First-principles data

formula; symmetry; system; theory; remark; result; experiment
TaNb2C2; R-3m; (11-20) surface, 9.4 Å film; rev-vdW-DF2; doubtful: it includes the strain energy of another functional's geometry; specific surface energy 3.49 J/m2; -
AlPS3Se; P1; Co on the Al site, 1-in-6 replacement; OFR2; doubtful: it includes the strain energy of another functional's geometry; energy of substitution 2.60 eV; -
Hf7TiC8; C2/m; neutral Ti-on-Hf antisite (site 1 of 4), 32-atom cell; r2SCAN; -; "mean outward displacement of first-shell atoms from the defect site -0.038 Å; greatest distance moved by any host atom 0.044 Å"; -
(010) Pb3S2Se surface; Immm; 12.0-Å-thick slab; HSE06; -; calculated band gap 1.83 eV; -
FePSe; P21/c; Pb substituting for P, 1 in 12; r2SCAN; -; energy of substitution 2.53 eV; -
TaMo11Ir4; P1; middle pair; PBEsol; -; "density of states N(E) averaged over approximately EF ± 0.4 eV 1.023 states/eV per atom; pair association energy (negative favors association) -0.011 eV"; -
Mg5In4Ga; P4/mmm; neutral Ga vacancy, 40-atom supercell, referenced to the pure elements; r2SCAN; doubtful; energy of formation 0.67 eV; -
NiAs-type TiSe; -; Fe on the Ti site, 1-in-18 replacement; r2SCAN; -; "density of states N(E) averaged over approximately EF ± 0.4 eV 0.681 states/eV per atom; spin polarization near EF -0.69 %; total magnetic moment per cell 5.195 μ_B; largest on-site spin moment 3.026 μ_B"; -
Zr4Ti4Cu3Ag; I4mm; -; PBEsol; -; B0 120 GPa; -
BaHfAs2O8; C2/m; -; HSE06; -; "volumetric mass density 5.094 g/cc; average nearest-neighbor distance ⟨dNN⟩ 1.800 Å; lattice parameter a 8.728 Å; b-axis length 5.563 Å; lattice constant c 7.980 Å; angle between the a and c axes of the conventional cell 92.67 deg"; -
Sn3GeS4Se2Te2; Cm; -; LDA; doubtful: it includes the strain energy of another functional's geometry; formation energy referenced to the Pm phases of Ge2S2SeTe and Sn2S2SeTe 17.31 meV/atom; -
(11-20) Cd2In2O5 surface; R3m; 5.3-Å-thick slab; vdW-DF2; -; ionization potential (IP) 5.87 eV; -
Hf5CuPb3; P6_3/mcm; -; optB88-vdW; -; density of states N(E) averaged over approximately EF ± 0.4 eV 0.731 states/eV per atom; -
NbPd5; C2/m; -; HSE06; -; density of states N(E) averaged over approximately EF ± 0.4 eV 0.571 states/eV per atom; -
Au3Cd5; C2/c; Zn on the Cd site (6-fold site), 1-in-20 replacement; r²SCAN+SOC; -; density of states N(E) averaged over approximately EF ± 0.4 eV 0.216 states/eV per atom; -
CaZnSn; P6_3mc; Sb on the Sn site, 1-in-8 replacement; HSE06; -; density of states N(E) averaged over approximately EF ± 0.4 eV 0.190 states/eV per atom; -
(11-20) Ga2AlBAs4 surface; R3m; 9.6-Å-thick slab; BEEF-vdW; -; electron affinity 4.46 eV; -
Ba2Sc2Sb2P; I4/mmm; (100) surface, 9.8 Å film; r²SCAN+SOC; doubtful: it includes the strain energy of another functional's geometry; specific surface energy 0.64 J/m2; -
(001) La2IrRhB2N2 surface; P-4m2; 22.5-Å-thick slab; HSE06; -; calculated band gap 0.00 eV; -
ScCuIn; P6_3/mmc; neutral Cu vacancy, 36-atom supercell, referenced to the pure elements; r²SCAN+SOC; doubtful: it includes the strain energy of another functional's geometry; energy of formation 1.02 eV; -
(11-20) AuAg3In surface; R3m; 10.4-Å-thick slab; HSE06; -; density of states N(E) averaged over approximately EF ± 0.2 eV 0.312 states/eV per atom; -
AlB2; P6/mmm; -; PBEsol; -; density of states N(E) averaged over approximately EF ± 0.2 eV 0.124 states/eV per atom; -
PtNiSi; P4/nmm; -; LDA; -; calculated band gap 0.00 eV; PtNiSi (P-62m): band gap = 0 eV (metallic, no gap)
Zr2Sn; I4/mcm; neutral B interstitial defect, cell size N_atoms = 24; r²SCAN+SOC; -; density of states N(E) averaged over approximately EF ± 0.4 eV 0.555 states/eV per atom; -
NbTi3O8; Pmm2; neutral native Ti interstitial, 24-atom supercell, referenced to the pure elements; PBEsol; doubtful: the cell isn't fully relaxed; energy of formation 1.51 eV; -
MgAuZn2; I4/mmm; -; PET-MAD-S 1.6 (machine-learned potential); -; B0 80 GPa; -
SrCuP; P6_3/mmc; Sn on the P site, 1-in-8 replacement; PBEsol; -; density of states N(E) averaged over approximately EF ± 0.4 eV 0.190 states/eV per atom; -
PdCuAgAu5; C2/c; -; PBEsol; doubtful: it relaxed to a cell whose proportions differ from the given one's by over 8%; "density of states N(E) averaged over approximately EF ± 0.4 eV 0.342 states/eV per atom; formation energy referenced to the I4/mmm phases of PdCuAu6 and PdCuAg6 -12.38 meV/atom"; -
Fr2MoAgBr6; Fm-3m; -; PBEsol; -; largest on-site spin moment 2.399 μ_B; -
Bi2Si3O9; P63/m; Hg substituting for Bi, 1 in 4; DSH; -; "calculated widest band gap in the vicinity of the Fermi level 3.163 eV; total magnetic moment per cell 1 μ_B; largest on-site spin moment 0.187 μ_B"; -
PtTeCl2; P2_1/m; Bi on the Pt site, 1-in-8 replacement; r2SCAN; -; "total magnetic moment per cell 1 μ_B; largest on-site spin moment 0.368 μ_B"; -
IrCo5Al6; C2/m; Cu on the Co site (site 1 of 3), 1-in-15 replacement; vdW-DF2; doubtful: it includes the strain energy of another functional's geometry; energy of substitution 1.17 eV; -